Q: What does DFT-PBEsol give for wurtzite gallium nitride (space group P6<sub>3</sub>mc, no. 186)?
A: The volume is 11.4 Å³ per atom.
Experimentally, it has a volume of 11.52 Å³/atom (diffraction).

Task: estimate the DFT-PBE result for SnSi<sub>7</sub>C<sub>8</sub> (space group Pm, no. 6) (+6.75% [010]/[001] shear strain).
Answer: hole mass (harmonic mean over directions) 0.656 m_e, energy relative to the unstrained cell 21.56 meV/atom and shear stress 9.110 GPa

Task: estimate the MACE-MPA-0 (machine-learned potential) result for ZrSiO<sub>4</sub> (zirconium silicate) (space group Cmmm, no. 65).
Answer: bulk modulus 227 GPa
As measured, ZrSiO4 (zircon, tetragonal, I41/amd) has a bulk modulus of 227 GPa (single crystal, high-pressure single-crystal XRD).

Task: estimate the MACE-MPA-0 (machine-learned potential) result for C15 MgZn<sub>2</sub>.
Answer: volume 16.6 Å³ per atom
Experiment gives MgZn2 (P63/mmc) a volume of 16.23 Å³/atom (diffraction).

Task: estimate the DFT-PBE result for an isolated sheet of GeSSe.
Answer: ionization potential 5.97 eV

Task: estimate the DFT-PBE result for rhombohedral barium titanate (at 15 GPa) (remark: without LO-TO splitting).
Answer: highest zone-center phonon frequency 509 cm⁻¹
When BaTiO3 (R3m) at ambient pressure is measured, the highest zone-centre phonon is 522 cm⁻¹ (single crystal, Raman scattering).

Task: estimate the r2SCAN+D3(BJ)-ATM result for Ti<sub>8</sub>C<sub>5</sub> (space group R-3m, no. 166) ((11-20)-plane biaxial strain: +1%).
Answer: density of states within about 0.4 eV of the Fermi level 0.476 states/eV per atom, energy relative to the unstrained cell 3.070 meV/atom and mean in-plane stress, positive in tension 3.899 GPa

Q: What does DFT (LDA) give for Sb<sub>2</sub>Te<sub>3</sub> (antimony telluride) (space group R-3m, no. 166) (uniaxial strain ∥ [11-20]: -1.5%)?
A: The volume is 31.2 Å³ per atom.
In the lab, unstrained Sb2Te3 (R-3m) shows a volume of 31.24 Å³/atom (diffraction).

Task: estimate the DFT-PBE result for WNbSe<sub>4</sub> (space group P-3m1, no. 164).
Answer: density of states within about 0.4 eV of the Fermi level 0.386 states/eV per atom

Task: estimate the DFT-PBEsol result for Ga<sub>5</sub>AlN<sub>2</sub>P<sub>4</sub> (space group Cm, no. 8) (uniaxial strain ∥ [010]: -2%).
Answer: longest distance from N to its first shell of neighbours 2.062 Å and mean transverse strain 0.440 %

Q: What does MACE-MPA-0 (machine-learned potential) give for TaFe<sub>3</sub> (space group Fm-3m, no. 225)?
A: The shear modulus (Hill average) is 75.98 GPa, the Young's modulus (Hill average) is 202.0 GPa, the elastic constant C11 is 264.1 GPa, the elastic constant C12 is 163.6 GPa, the elastic constant C44 is 100.2 GPa and the Poisson's ratio (Hill average) is 0.329.

Q: What does DFT-r2SCAN give for HfZrN<sub>2</sub> (space group P4/mmm, no. 123)?
A: The density of states within about 0.2 eV of the Fermi level is 0.305 states/eV per atom and the mean Fermi velocity is 10.24 10⁵ m/s.

Task: estimate the DFT-PBEsol result for MnFeCo<sub>2</sub> (space group Imm2, no. 44) ((001)-plane biaxial strain: +2.4%).
Answer: lattice constant a 2.858 Å, lattice constant b 4.053 Å, lattice constant c 7.898 Å, density 8.300 g/cm³, mean distance to the nearest neighbour 2.416 Å and shortest distance from Fe to its first shell of neighbours 2.400 Å

Task: estimate the PBE+rVV10L result for TiMoN<sub>2</sub> (space group P6<sub>3</sub>/mmc, no. 194) ((0001) plane strained biaxially by +2%, remaining dimensions unchanged).
Answer: density of states within about 0.2 eV of the Fermi level 0.450 states/eV per atom

Task: estimate the DFT-PBEsol result for InPO<sub>4</sub> (indium phosphate) (space group Pnma, no. 62) (uniaxial strain ∥ [010]: +1.2%).
Answer: volume 12.5 Å³ per atom
Experimentally, unstrained InPO4 (Cmcm) has a volume of 11.75 Å³/atom (diffraction).

Q: What does HSE06@PBE give for 2H-tin disulfide ((0001)-plane biaxial strain: +1.2%)?
A: The calculated band gap is 1.92 eV.
As measured, unstrained SnS2 (P-3m1) has a band gap of 2.28 eV (single crystal, XPS and inverse photoemission).

Task: estimate the DFT-PBE result for InAuSb<sub>2</sub> (space group R3m, no. 160).
Answer: formation energy 0.05 eV per atom

Task: estimate the DFT-r2SCAN result for rhombohedral BiAlO<sub>3</sub>.
Answer: calculated smallest direct gap 3.475 eV

Task: estimate the DFT-PBEsol result for Pd<sub>6</sub>AlBBi (space group P-6, no. 174) (uniaxial strain ∥ [0001]: -2.4%).
Answer: volume 14.6 Å³ per atom

Q: What does DFT (LDA) give for Sn<sub>3</sub>CuO<sub>4</sub> (space group R3m, no. 160) (at 1 GPa) (remark: doubtful)?
A: The volume is 15.5 Å³ per atom.

Q: What does MACE-MPA-0 (machine-learned potential) give for Hf<sub>5</sub>NbC<sub>3</sub>N<sub>3</sub> (space group P3m1, no. 156) (remark: without LO-TO splitting)?
A: The highest zone-center phonon frequency is 524 cm⁻¹.

Task: estimate the DFT-PBEsol result for In<sub>2</sub>Al<sub>3</sub>As<sub>5</sub> (space group R3m, no. 160) ((0001)-plane biaxial strain: -4.5%).
Answer: hole mass (harmonic mean over directions) 0.144 m_e, energy relative to the unstrained cell 46.93 meV/atom and mean in-plane stress, positive in tension -7.060 GPa

Q: What does DFT-PBE give for NiCdZn<sub>2</sub>O<sub>4</sub> (space group Amm2, no. 38)?
A: The density is 5.477 g/cm³, the mean distance to the nearest neighbour is 1.997 Å, the lattice constant a is 3.361 Å, the lattice constant b is 7.946 Å, the lattice constant c is 8.307 Å and the mean distance from the Ni site to its 4 nearest neighbours is 1.994 Å.

Q: What does HSEsol give for ScAl<sub>4</sub>BN<sub>6</sub> (space group P3m1, no. 156) (at 3 GPa)?
A: The calculated smallest direct gap is 3.532 eV.

Task: estimate the DFT-PBEsol result for Hg<sub>2</sub>STe (space group P3m1, no. 156).
Answer: elastic constant C44 11.84 GPa, Poisson's ratio (Hill average) 0.369, longitudinal speed of sound in a polycrystal 2.909 km/s, transverse speed of sound in a polycrystal 1.327 km/s and elastic Debye temperature 143.5 K

Task: estimate the DFT-PBEsol result for Pb<sub>2</sub>ZrTiO<sub>6</sub> (PZT 50/50) (space group Amm2, no. 38) ((001) plane strained biaxially by +4.5%, remaining dimensions unchanged).
Answer: calculated band gap 2.73 eV

Q: What does LDA (VWN) give for W<sub>3</sub>NbS<sub>8</sub> (space group P-6m2, no. 187) (remark: doubtful)?
A: The density of states within about 0.4 eV of the Fermi level is 0.187 states/eV per atom.

Q: What does rSCAN give for TiNF (space group F-43m)?
A: The calculated band gap is 1.88 eV.

Task: estimate the rSCAN result for TaWCo<sub>6</sub> (space group P-6m2, no. 187).
Answer: density of states within about 0.2 eV of the Fermi level 0.870 states/eV per atom

Task: estimate the GLLB-SC result for SiO2 (space group P6222) (+2% uniaxial strain along [0001]).
Answer: mean electron effective mass 0.56 electron masses
Measurements on SiO2 (amorphous) find an electron mass of 0.5 m_e (film, tunnelling effective mass, thermally grown thin oxide, Fowler-Nordheim tunnelling).

Task: estimate the PET-OMAD-S+D3(BJ) (machine-learned potential) result for Al3PAsSb (space group Imm2).
Answer: shear modulus (Hill average) 32.85 GPa, Young's modulus (Hill average) 85.31 GPa, Poisson's ratio (Hill average) 0.299, Vickers hardness (empirical estimate) 4.960 GPa, longitudinal speed of sound in a polycrystal 5.579 km/s and transverse speed of sound in a polycrystal 2.989 km/s

Q: What does DFT (LDA) give for rhombohedral Ru2PtAgAl4 (space group R-3m)?
A: The density of states within about 0.2 eV of the Fermi level is 0.566 states/eV per atom.